Simulation summary

Compound  Symmetry  Functional  Result  lab value
BaAuTeF  Cmce  hybrid DFT (HSE06)  computed least direct gap 1.75 eV  -
W2Mn4BeB2  I4/mcm  DFT (r2SCAN)  net magnetic moment 0.00 μB per atom  -
PbBiO2Cl  Cmcm  HSE06+D3  net magnetic moment 0.00 μB per atom  -
URh2Si2  P4/nmm  DFT (r2SCAN)  largest atomic moment 2.23 μB; magnetisation 0.00 T; size of the spin polarisation at Fermi level 0.0 %; lead of parallel spins over the best other order -44 meV per magnetic atom  URh2Si2 (I4/mmm): ordered moment 1.96 μB (powder, for U, 4.2 K, neutron diffraction)
FeCo3  Fm-3m  DFT (r2SCAN)  shear modulus 103 GPa; Young's modulus 264 GPa  -
LiCoO2  C2/m  hybrid DFT (HSE06)  computed least direct gap 3.22 eV  -
Mo3Cl7  C2/m  r²SCAN+U+rVV10  largest atomic moment 2.62 μB; magnetisation 0.00 T; lead of parallel spins over the best other order -115 meV per magnetic atom  -
TlIn3Cl4  R3  r²SCAN+rVV10  net magnetic moment 0.00 μB per atom  -